Calculated properties

At the r2SCAN level, kotulskite (palladium monotelluride) (space group P6_3/mmc) (ε_biax = +1% in the (0001) plane) shows a lattice parameter a of 4.226 Å, a unit-cell edge length c of 5.678 Å, a theoretical density of 8.851 g cm⁻³, an average nearest-neighbor distance of 2.823 Å, a shortest bond length from Pd to its first coordination sphere of 2.823 Å and a longest Pd–neighbour distance in the first coordination sphere of 2.839 Å. In the lab, unstrained PdTe (NiAs-type hexagonal, P63/mmc) shows a = 4.152, c = 5.671 Å (powder X-ray diffraction). In the lab, unstrained PdTe (kotulskite, nickeline type, P63/mmc) shows a density of 9.18 g/cm³.
At the HSE06 level, orthorhombic K4SiGeAs4 (space group I222) shows a lattice parameter a of 6.490 Å, a unit cell dimension b of 7.044 Å, a unit-cell edge length c of 13.37 Å, a theoretical density of 3.027 g cm⁻³ and an average nearest-neighbor distance of 2.806 Å.
At the r2SCAN level, RbBa2TaO5 (space group Immm) shows a lattice parameter a of 4.060 Å, a unit cell dimension b of 6.530 Å, a unit-cell edge length c of 12.08 Å, a theoretical density of 6.442 g cm⁻³ and an average nearest-neighbor distance of 2.276 Å.
According to r2SCAN, orthorhombic W7Cr2V3 (space group Immm) has a lattice parameter a of 4.341 Å, a unit cell dimension b of 6.138 Å, a unit-cell edge length c of 13.00 Å, a theoretical density of 14.80 g cm⁻³, an average nearest-neighbor distance of 2.627 Å and a shortest bond length from Cr to its first coordination sphere of 2.636 Å.
According to r2SCAN, orthorhombic NiV5 (space group Cmmm) (under an applied pressure of 4.5 GPa) has a lattice parameter a of 2.977 Å, a unit cell dimension b of 12.08 Å, a unit-cell edge length c of 4.151 Å, a theoretical density of 6.973 g cm⁻³, an average nearest-neighbor distance of 2.489 Å and a shortest bond length from Ni to its first coordination sphere of 2.488 Å.
At the HSE06 level, trigonal Al5InAs3P3 (space group P3m1) (ε_biax = -3% in the (0001) plane) shows a lattice parameter a of 3.870 Å, a unit-cell edge length c of 19.92 Å, a theoretical density of 3.647 g cm⁻³, an average nearest-neighbor distance of 2.393 Å, a shortest bond length from P to its first coordination sphere of 2.366 Å and a longest P–neighbour distance in the first coordination sphere of 2.371 Å.
According to r2SCAN, monoclinic Nb7Ta2 (space group C2/m) (ε_biax = +1% in the (100) plane) has a lattice parameter a of 13.45 Å, a unit cell dimension b of 4.715 Å, a unit-cell edge length c of 5.543 Å, a theoretical density of 10.31 g cm⁻³, an average nearest-neighbor distance of 2.804 Å and a shortest bond length from Nb to its first coordination sphere of 2.780 Å.
According to r2SCAN, Ga7P2As5 (space group R3m) has a lattice parameter a of 3.963 Å, a unit-cell edge length c of 67.95 Å, a theoretical density of 4.983 g cm⁻³ and an average nearest-neighbor distance of 2.411 Å.
At the r²SCAN+D3(BJ) level, InGa3Te2S2 (space group P3m1) (at 3 GPa) shows a lattice parameter a of 3.822 Å, a unit-cell edge length c of 15.71 Å, a theoretical density of 5.376 g cm⁻³, an average nearest-neighbor distance of 2.483 Å, a shortest bond length from S to its first coordination sphere of 2.392 Å and a longest S–neighbour distance in the first coordination sphere of 2.393 Å.
At the r2SCAN level, monoclinic AuTa5 (space group P2/m) shows a lattice parameter a of 3.432 Å, a unit cell dimension b of 4.614 Å, a unit-cell edge length c of 6.949 Å, a theoretical density of 17.16 g cm⁻³, an average nearest-neighbor distance of 2.821 Å and a mean bond length at the Au site for 14-fold coordination of 3.038 Å.
At the r2SCAN level, tetragonal ordered LiCl0.5Br0.5 (space group I-42d) shows a lattice parameter a of 5.660 Å, a unit-cell edge length c of 11.30 Å, a theoretical density of 2.371 g cm⁻³, an average nearest-neighbor distance of 2.415 Å and a mean bond length at the Cl site for 4-fold coordination of 2.377 Å.
According to r2SCAN, orthorhombic AuMgCsS2 (space group Cmme) has a lattice parameter a of 6.409 Å, a unit cell dimension b of 14.21 Å, a unit-cell edge length c of 6.021 Å, a theoretical density of 5.068 g cm⁻³, an average nearest-neighbor distance of 2.604 Å and a mean bond length at the S site for 3-fold coordination of 2.432 Å.
At the r2SCAN level, tetragonal GaIrCa2N (space group P4/mmm) shows a lattice parameter a of 5.001 Å, a unit-cell edge length c of 3.787 Å, a theoretical density of 6.244 g cm⁻³, an average nearest-neighbor distance of 2.385 Å and a mean bond length at the Ga site for 8-fold coordination of 3.136 Å.
At the r2SCAN level, trigonal Al5GaN6 (space group P3m1) (uniaxial strain ε = -3% along [0001]) shows a lattice parameter a of 3.120 Å, a unit-cell edge length c of 14.76 Å, a theoretical density of 3.853 g cm⁻³, an average nearest-neighbor distance of 1.867 Å, a shortest bond length from N to its first coordination sphere of 1.851 Å and a longest N–neighbour distance in the first coordination sphere of 1.929 Å.
At the r2SCAN level, trigonal ordered Sc0.5Ga0.5N (space group P3m1) shows a lattice parameter a of 3.373 Å, a unit-cell edge length c of 5.266 Å, a theoretical density of 4.568 g cm⁻³, an average nearest-neighbor distance of 1.990 Å, a shortest bond length from Ga to its first coordination sphere of 1.946 Å and a longest Ga–neighbour distance in the first coordination sphere of 2.022 Å.
At the r²SCAN+D3(BJ) level, trigonal TaZrSeTe3 (space group P3m1) (ε_biax = +1% in the (0001) plane) shows a lattice parameter a of 3.824 Å, a unit-cell edge length c of 13.23 Å, a theoretical density of 7.275 g cm⁻³, an average nearest-neighbor distance of 2.780 Å, a shortest bond length from Zr to its first coordination sphere of 2.676 Å and a longest Zr–neighbour distance in the first coordination sphere of 2.896 Å.
At the r2SCAN level, PbBiO2F (space group P21/m) (-0.75% uniaxial strain along [001]) shows a lattice parameter a of 6.575 Å, a unit cell dimension b of 3.860 Å, a unit-cell edge length c of 7.748 Å, a theoretical density of 8.508 g cm⁻³, an average nearest-neighbor distance of 2.355 Å and a shortest bond length from O to its first coordination sphere of 2.269 Å.
At the r2SCAN level, Pt4AgCu5 (space group Pmmm) shows a lattice parameter a of 2.762 Å, a unit cell dimension b of 3.560 Å, a unit-cell edge length c of 13.88 Å, a theoretical density of 14.67 g cm⁻³, an average nearest-neighbor distance of 2.633 Å and a mean bond length at the Cu site for 12-fold coordination of 2.688 Å.
According to r2SCAN, trigonal Zn7HgS6Te2 (space group P3m1) has a lattice parameter a of 3.981 Å, a unit-cell edge length c of 26.20 Å, a theoretical density of 5.105 g cm⁻³, an average nearest-neighbor distance of 2.381 Å, a shortest bond length from Te to its first coordination sphere of 2.551 Å and a longest Te–neighbour distance in the first coordination sphere of 2.641 Å.
At the PBEsol level, tetragonal In2CoSc3 (space group P4/mmm) (ε_biax = +2.4% in the (110) plane) shows a lattice parameter a of 3.209 Å, a unit-cell edge length c of 11.57 Å, a theoretical density of 5.906 g cm⁻³, an average nearest-neighbor distance of 2.870 Å, a shortest bond length from Co to its first coordination sphere of 2.677 Å and a longest Co–neighbour distance in the first coordination sphere of 2.759 Å.
According to r2SCAN, Cu3Au-type Pt3V (uniaxial strain ε = -1% along [111]) has a lattice parameter a of 3.892 Å, a theoretical density of 17.92 g cm⁻³, an average nearest-neighbor distance of 2.741 Å, a shortest bond length from Pt to its first coordination sphere of 2.741 Å, a longest Pt–neighbour distance in the first coordination sphere of 2.764 Å and an average Poisson strain of 0.269 %. Experimentally, unstrained Pt3V (Pm-3m) has a = 3.879 Å (diffraction).
According to r2SCAN, Sr2Au (space group Pnnm) (-1.2% biaxial strain in the (010) plane) has a lattice parameter a of 7.164 Å, a unit cell dimension b of 7.673 Å, a unit-cell edge length c of 4.477 Å, a theoretical density of 5.022 g cm⁻³, an average nearest-neighbor distance of 3.112 Å and a shortest bond length from Sr to its first coordination sphere of 3.112 Å.
At the r2SCAN level, tetragonal FeLiCl4 (space group I-4) shows a lattice parameter a of 5.568 Å, a unit-cell edge length c of 10.38 Å, a theoretical density of 2.110 g cm⁻³ and an average nearest-neighbor distance of 2.234 Å.
According to r2SCAN, TeO3 (space group R-3c) (+3% uniaxial strain along [0001]) has a lattice parameter a of 4.883 Å, a unit-cell edge length c of 13.47 Å, a theoretical density of 6.290 g cm⁻³, an average nearest-neighbor distance of 1.924 Å, a shortest bond length from Te to its first coordination sphere of 1.924 Å and a longest Te–neighbour distance in the first coordination sphere of 1.924 Å. Measurements on unstrained TeO3 (R-3c) find a = 4.901, c = 13.03 Å (powder X-ray diffraction) and a density of 5.08 g/cm³ (288 to 298 K).